crystal	space group	observed	functional	result
1T-SnS2	-	a = 3.649, c = 5.902 Å (single crystal, grown by chlorine vapor transport, 730-680 C, X-ray diffraction)	r2SCAN+D3(BJ)	a 3.658 Å; unit-cell parameter c 5.943 Å
4H-Ag	P63/mmc	volume 18.04 Å³/atom (diffraction)	r2SCAN	volume 17 A^3/atom